* tetragonal MgHg2CdTe4 (I-4, No. 82): MACE-MPA-0 (machine-learned potential) (remark: without LO-TO splitting) top zone-centre optical mode 221 1/cm
* monoclinic AlSiTe3 (C2/m, No. 12), biaxial ε_∥ = +0.5%, (001) plane: DFT-LDA calculated E_g (direct) 1.097 eV
* Ag2InScO4 (P-3m1): r²SCANh calculated VBM–CBM gap 1.98 eV
* rhombohedral Fe2AgIO6 (R3, No. 146): r2SCAN meta-GGA (remark: doubtful) m_h* (harmonic average over directions) 2.370 m_e
* monoclinic Sb2N4SeS3 (Cm, No. 8): r²SCAN+D3(BJ) D_calc 3.357 g/cm^3, mean distance to the closest neighbouring atom 2.023 Å, lattice parameter a 19.83 Å, unit-cell edge length b 3.722 Å, c-axis length 6.502 Å, ∠(a, c) of the conventional cell 101.8 degrees
* Ag (Fm-3m), -2% uniaxial strain along [110]: MEAM (force field) strain energy 2.251 meV per atom, uniaxial stress (+ tensile, − compressive) -2.257 GPa
* tetragonal ZnCuY2As2O2 (P-4m2, No. 115), biaxial ε_∥ = +1.6%, (110) plane: vdW-DF3-opt2 calculated VBM–CBM gap 0.00 eV
* C15 Cr2Ti: HSE06 hybrid DFT lowest zone-centre optic mode frequency (negative when imaginary) 242.8 1/cm
* orthorhombic AuRbS (Cmcm, No. 63): r2SCAN meta-GGA Hill-averaged shear modulus G_H 7.93 GPa, Young's modulus (Voigt–Reuss–Hill average) 20.61 GPa, Voigt-Reuss-Hill Poisson ratio ν_VRH 0.300, longitudinal wave velocity of the polycrystalline aggregate 2.198 km/s, isotropic aggregate V_S 1.174 km/s
* orthorhombic Co2Mo (Cmcm, No. 63), at p = 15 GPa: r2SCAN meta-GGA lowest zone-centre optic mode frequency (negative when imaginary) 133.0 1/cm
* HfIn2Ga (I-4m2), on the lattice of HfIn2Al: r²SCAN+SOC DOS within ~0.2 eV of E_F 0.308 states/eV per atom, average band velocity magnitude at E_F 7.364 10⁵ m/s
* monoclinic GaTlMg2Li2O6 (C2, No. 5), (001) plane strained biaxially by +1.5%, remaining dimensions unchanged: DFT (PBEsol) (remark: without LO-TO splitting) top zone-centre optical mode 552 1/cm
* 6H-silicon carbide (P63mc, No. 186), biaxial ε_∥ = +1%, (10-10) plane: DFT (PBEsol) cell volume per atom 10.5 Å3/atom [experimental value: unstrained SiC (6-layer polytype, P63mc): volume 10.36 Å³/atom (diffraction)]
* cubic PbNi3 (Pm-3m, No. 221): r2SCAN meta-GGA calculated VBM–CBM gap 0.00 eV
* trigonal GaB2NP2 (P3m1, No. 156): PET-MAD-S 1.6 (machine-learned potential) elastic stiffness coefficient c44 105.1 GPa, Voigt-Reuss-Hill Poisson ratio ν_VRH 0.185, empirical-model Hv 19.68 GPa, longitudinal wave velocity of the polycrystalline aggregate 9.245 km/s, isotropic aggregate V_S 5.745 km/s, Debye temperature from elastic constants 829.8 K
* Cd2SrWO6 (C2/m): r²SCAN+D3(BJ) cell volume per atom 13.7 Å3/atom
* ZnTe (F-43m): r2SCAN meta-GGA lattice parameter a 6.112 Å, D_calc 5.613 g/cm^3, mean distance to the closest neighbouring atom 2.647 Å, shortest Te–neighbor distance in the first coordination shell 2.647 Å, longest Te–X distance (X = first-shell neighbor) 2.647 Å [experimental value: a = 6.104 Å (300 K), density 5.64 g/cm³ (zincblende)]
* CsAgSe (P4/nmm): DFT (PBEsol) cell volume per atom 29.3 Å3/atom
* rhombohedral Ag3NO3S (R3c, No. 161): DFT (PBEsol) m_h* (harmonic average over directions) 1.853 m_e, Hill-averaged shear modulus G_H 7.83 GPa, Young's modulus (Voigt–Reuss–Hill average) 22.20 GPa, elastic stiffness coefficient c11 68.70 GPa, elastic stiffness coefficient c12 36.52 GPa, elastic stiffness coefficient c13 36.50 GPa
* rhombohedral SnMgPb3Te5 (R3m, No. 160): r2SCAN meta-GGA average electron effective mass 0.16 m_e
* PtSBr2 (P21/m), +2% biaxial strain in the (100) plane: r²SCAN+rVV10 lowest zone-centre optic mode frequency (negative when imaginary) 36.35 1/cm
* monoclinic ScYNaKSe4 (P2/m, No. 10): r²SCAN+D3(BJ) static ε_r 15.6
* trigonal ZnLiRbTe2 (P3m1, No. 156): optB86b-vdW m_h* (harmonic average over directions) 0.388 m_e
* KHgBiBr3Cl3 (P1): DFT-LDA (remark: doubtful) m_h* (harmonic average over directions) 2.752 m_e
* cubic Cu4SnIn (F-43m, No. 216), in the InNbCu4 lattice: DFT (PBEsol) (remark: without LO-TO splitting) top zone-centre optical mode 333 1/cm
* trigonal TiSn2S3Se3 (P3m1, No. 156), at p = 0.5 GPa: N12-SX calculated VBM–CBM gap 0.98 eV
* rhombohedral NaScTe2 (R3m, No. 160), in the ScAgTe2 lattice: HSE06 hybrid DFT mean distance to the closest neighbouring atom 2.829 Å, average of the 5 shortest interatomic distances from the Na site 2.987 Å
* two-layer pseudowollastonite (calcium metasilicate) (C2/c, No. 15), +2.4% [001] uniaxial strain, lateral dimensions fixed: r²SCAN+D3(BJ)-ATM mean electronic dielectric constant ε_∞ 2.701, isotropically averaged refractive index n(λ → ∞) 1.644 [experimental value: unstrained CaSiO3 (pseudowollastonite, C2/c): refractive index 1.611 (at 589 nm)]
* tetragonal yttrium oxyfluoride (P4/nmm, No. 129): PET-OMat-S (machine-learned potential) cell volume per atom 13.6 Å3/atom [experimental value: YOF (R-3m): volume 13.10 Å³/atom (diffraction)]
* Ti5Ir (P4/mmm): DFT (PBEsol) compression modulus 142 GPa
* orthorhombic Cu2SiS3 (Cmc21, No. 36), biaxial ε_∥ = +2.25%, (010) plane: r²SCAN+D3(BJ) calculated VBM–CBM gap 1.42 eV [experimental value: unstrained Cu2SiS3 (Cc): band gap 2.56 eV (powder)]
* tetragonal GaAlPBi (P-4m2, No. 115): HSE06 hybrid DFT calculated VBM–CBM gap 0.36 eV